{"formula": "Mn5Co3", "sg": "P4/mmm", "xc": "r²SCAN", "magnetization M [μ_B/atom]": 0.51}
{"formula": "MnIr5", "sg": "C2/m", "xc": "r²SCAN", "theoretical band-gap energy [eV]": 0.00}
{"formula": "Cs2SiF6 (cesium fluorosilicate)", "sg": "Fm-3m", "xc": "r²SCAN", "formation energy [eV/atom]": -3.43, "measured": "formation enthalpy -2801 kJ/mol, or -3.226 eV/atom (298 K)"}
{"formula": "BaZr(BO3)2 (barium zirconium borate)", "sg": "R-3c", "xc": "HSE", "K_HSE06 [GPa]": 96, "shear modulus (HSE06) [GPa]": 37, "Young's modulus calculated with HSE06 [GPa]": 97}
{"formula": "Cs2S2 (dicesium disulfide)", "sg": "Immm", "xc": "r²SCAN", "magnetization M [μ_B/atom]": 0.00}
{"formula": "Ti6ZnN4", "sg": "P6_3/mmc", "xc": "r²SCAN", "formation energy [eV/atom]": -1.52}
{"formula": "Bi2MgSnO6", "sg": "R3", "xc": "HSE", "theoretical direct gap Eg^dir [eV]": 4.48, "theoretical band-gap energy (incl. SOC) [eV]": 3.80}
{"formula": "rock-salt potassium hydride", "xc": "HSE", "theoretical band-gap energy [eV]": 4.50}
{"formula": "Gd2Mo2O7", "sg": "Fd-3m", "xc": "r²SCAN", "atomic volume [A^3/atom]": 12.6}
{"formula": "CuBi3O6", "sg": "P2/m", "xc": "r2SCAN+U", "ρ [g/cc]": 8.95, "decomposition energy (negative if stable) [meV per atom]": 85}
{"formula": "AlLu3O6(12-32) slab", "sg": "R-3", "xc": "GGA-PBEsol", "surface formation energy [J/m2]": 1.54}
{"formula": "WFe2O6", "sg": "Pbcn", "xc": "r2SCAN+U", "magnetization M [μ_B/atom]": 0.00}
{"formula": "Fe2YSi2(001) slab", "sg": "I4/mmm", "case": "spin-unpolarized", "xc": "GGA-PBEsol", "E_vac − EF [eV]": 2.33}
{"formula": "SbSiTe3", "sg": "R-3", "xc": "evGW0 from r2SCAN", "Eg^dir (evGW₀) [eV]": 1.06, "measured": "band gap 0.6 eV (powder, optical absorption edge)"}
{"formula": "ThB2C2(112) slab", "sg": "P4/mbm", "xc": "r²SCAN", "surface formation energy [J/m2]": 1.78}
{"formula": "In3Rh4Sc", "sg": "I4/mmm", "xc": "r²SCAN", "ρ [g/cc]": 10.13, "decomposition energy (negative if stable) [meV per atom]": 0, "atomisation energy per atom [eV/atom]": 4.84, "N(EF) [per eV per atom]": 0.39}
{"formula": "Cd3LiCsO4", "sg": "Cm", "xc": "HSE", "theoretical band-gap energy [eV]": 2.28}
{"formula": "ZnGaAsS", "sg": "Pmn21", "case": "light: 450, lifetime: 1, gap: HSE06, bands: semilocal", "xc": "HSE06, with r2SCAN's spin-orbit correction", "theoretical energy gap of the cell's light-absorbing material [eV]": 1.98}
{"formula": "Na2H2P2O7·6H2O", "sg": "C2/c", "case": "(11-1) surface", "xc": "r2SCAN+rVV10", "valence band maximum below the vacuum level [eV]": 7.43}
{"formula": "CaGeTe2", "sg": "R-3m", "xc": "r²SCAN", "formation energy [eV/atom]": -0.89}
{"formula": "Co5Fe2(201) slab", "sg": "C2/m", "xc": "r²SCAN", "surface formation energy [J/m2]": 2.74}
{"formula": "GdNi4B", "sg": "P6/mmm", "xc": "r²SCAN", "formation energy [eV/atom]": -0.44}
{"formula": "PdSeI", "sg": "P4_2/mmc", "xc": "r2SCAN+rVV10", "magnetization M [μ_B/atom]": 0.00}
{"formula": "cubic Laves phase Zn2Hf", "xc": "r²SCAN", "formation energy [eV/atom]": -0.29}